RuPtO₄ [Cmmm, no. 65] / PBEsol / minimum optical phonon frequency ω_min at the Γ point (imaginary modes negative) 82.33 1/cm
TaNbGe [Fmmm, no. 69], +2% strain along [001], no Poisson relaxation / SevenNet-0 (machine-learned potential) / minimum optical phonon frequency ω_min at the Γ point (imaginary modes negative) 59.21 1/cm
VAu₅ [P4/mmm, no. 123] / PBEsol (remark: not the ground state; doubtful) / minimum optical phonon frequency ω_min at the Γ point (imaginary modes negative) 38.54 1/cm
Ag₂H₆N₂IBr [Pm, no. 6] / PBEsol / minimum optical phonon frequency ω_min at the Γ point (imaginary modes negative) 30.50 1/cm / orientationally averaged electronic relative permittivity εr,∞ 4.040 / directionally averaged long-wavelength refractive index 2.010
sodium potassium niobate [R3m, no. 160] / r2SCAN+D3(BJ)-ATM / minimum optical phonon frequency ω_min at the Γ point (imaginary modes negative) -53.71 1/cm / orientationally averaged electronic relative permittivity εr,∞ 4.867 / directionally averaged long-wavelength refractive index 2.206 / optical birefringence (extraordinary minus ordinary) -0.088 [lab value: KNaNb2O6 (alloy, Amm2): electronic permittivity = 4.8 (99% dense, 295 K, oscillator fit to infrared reflectivity and THz spectra); Na0.5K0.5NbO3 (alloy, Amm2): refractive index = 2.247 (film, at 670 nm, in the basal plane, 298 K, waveguide refractometry)]
Cu₂GeS₂Te [Imm2, no. 44], uniaxial strain ∥ [010]: +1% / r2SCAN / minimum optical phonon frequency ω_min at the Γ point (imaginary modes negative) 66.46 1/cm
ZrSn2Te6 [R-3] / r2SCAN+D3(BJ) / minimum optical phonon frequency ω_min at the Γ point (imaginary modes negative) 32.76 1/cm
K2LiAlH6 [Fm-3m] / PBEsol / minimum optical phonon frequency ω_min at the Γ point (imaginary modes negative) 152.8 1/cm / orientationally averaged electronic relative permittivity εr,∞ 3.673 / directionally averaged long-wavelength refractive index 1.917 / optical birefringence (extraordinary minus ordinary) 0.000
TaS [P63/mmc] / PBEsol / minimum optical phonon frequency ω_min at the Γ point (imaginary modes negative) 106.6 1/cm
Sr2ScNbO6 [R-3] / SevenNet-0+D3(BJ) (machine-learned potential) / minimum optical phonon frequency ω_min at the Γ point (imaginary modes negative) -33.97 1/cm
MgGaAlSeS₂Te [P1, no. 1] / PBEsol / minimum optical phonon frequency ω_min at the Γ point (imaginary modes negative) 70.29 1/cm / orientationally averaged electronic relative permittivity εr,∞ 6.253 / directionally averaged long-wavelength refractive index 2.501
SnGeSi4 [Imm2], at 0.5 GPa / r2SCAN / minimum optical phonon frequency ω_min at the Γ point (imaginary modes negative) 81.37 1/cm / average lattice thermal conductivity at 300 K 55.39 W/(m·K) / average κL at 300 K (isotopically pure) 63.34 W/(m·K)